Crystal & Symmetry & experiment & Theory & Result \\
\hline
LaSiTe3 & P-31m & - & r2SCAN+D3(BJ) & calculated smallest direct gap 1.344 eV \\
Cu$_{4}$AuIn & C2/m, #12 & - & vdW-DF-C09 & energy of formation 0.01 eV/atom \\
Nb$_{2}$Si$_{2}$CGe$_{3}$ & Cmm2, #35 & - & r²SCAN & density of states within about 0.2 eV of the Fermi level 0.544 states/eV per atom \\
Li$_{3}$TaO$_{4}$ & P$\bar{4}$2$_{1}$m, #113 & Li3TaO4 (C2/c): volume = 9.43 Å³/atom (293 K, diffraction) & PBEsol & volume 9.5 Å³/atom \\